Simulation summary

According to DFT-r2SCAN, NaN3 (R-3m) has a mean electron effective mass of 1.49 electron masses.

According to DFT-PBEsol, GaP (on the lattice of GaAs) has a mean distance to the nearest neighbour of 2.451 Å and a mean distance from the P site to its 4 nearest neighbours of 2.451 Å.

According to r2SCAN+D4, ZnSiN2 (No. 160) (+1.5% biaxial strain in the (0001) plane) has a volume of 10.6 Å³ per atom.

At the rVV10 level, B1 TiC (+0.8% biaxial strain in the (110) plane) shows a volume of 10.5 Å³ per atom. In the lab, unstrained TiC (Fm-3m) shows a volume of 10.13 Å³/atom (diffraction).

According to PET-OMat-S (machine-learned potential), Cu2InSb (No. 187) has a volume of 19.1 Å³ per atom.

At the DFT-PBEsol level, fluorite-type PbF2 (remark: without LO-TO splitting) shows a highest zone-center phonon frequency of 249 cm⁻¹. In the lab, it shows a highest zone-centre phonon of 257 cm⁻¹ (300 K, Raman scattering).

At the DFT-PBEsol level, alpha-MgH2 (No. 136) (-0.5% uniaxial strain along [110]) shows a bulk modulus of 52 GPa. Experiment gives unstrained MgH2 (TiO2 type, P42/mnm) a bulk modulus of 45 GPa.

According to EAM (force field), W5Mo3 (R32) has a bulk modulus of 279 GPa.

At the DFT-PBEsol level, β-PdCu shows a volume of 13.0 Å³ per atom. Experiment gives it a volume of 13.34 Å³/atom (diffraction).

At the PBE+D3(BJ) level, wurtzite CdSe (No. 186) (-3% biaxial strain in the (0001) plane, other dimensions held) shows a hole mass (harmonic mean over directions) of 0.189 m_e, an energy relative to the unstrained cell of 19.35 meV/atom and a mean in-plane stress, positive in tension of -3.805 GPa. In the lab, unstrained CdSe (P63mc) shows a hole mass of 0.6 m_e.

At the DFT-PBEsol level, cubic BiLi3 shows a shear modulus (Hill average) of 23.46 GPa, a Young's modulus (Hill average) of 55.82 GPa, an elastic constant C11 of 41.87 GPa, an elastic constant C12 of 24.04 GPa and an elastic constant C44 of 43.80 GPa.

According to PBE0@PBE, TlKO2 (No. 166) has a computed smallest direct gap of 2.899 eV.

At the DFT-PBE level, antifluorite Na2Te shows a volume of 32.8 Å³ per atom. When it is measured, the volume is 32.60 Å³/atom (diffraction).

At the DFT-PBEsol level, hexagonal PdTe (+0.75% biaxial strain in the (0001) plane) shows a lattice constant a of 4.190 Å, a lattice constant c of 5.573 Å, a density of 9.171 g/cm³, a mean distance to the nearest neighbour of 2.789 Å, a shortest distance from Te to its first shell of neighbours of 2.792 Å and a longest distance from Te to its first shell of neighbours of 2.792 Å. As measured, unstrained PdTe (NiAs type, P63/mmc) has a = 4.135, c = 5.674 Å. As measured, unstrained PdTe (kotulskite, nickeline type, P63/mmc) has a density of 9.18 g/cm³.

At the DFT-PBEsol level, B19 PtMo (+2.25% biaxial strain in the (010) plane) shows a density of states within about 0.2 eV of the Fermi level of 0.705 states/eV per atom, a mean Fermi velocity of 4.000 10⁵ m/s, a Drude plasma energy (mean over directions) of 5.123 eV, a resistivity times mean free path, ρλ (mean over directions) of 9.358 10⁻¹⁶ Ω m², an energy relative to the unstrained cell of 29.08 meV/atom and a mean in-plane stress, positive in tension of 13.42 GPa.

At the DFT-PBEsol level, LaB6 (No. 221) (+3% uniaxial strain along [001]) shows a volume of 10.3 Å³ per atom. As measured, unstrained LaB6 (Pm-3m) has a volume of 10.26 Å³/atom (diffraction).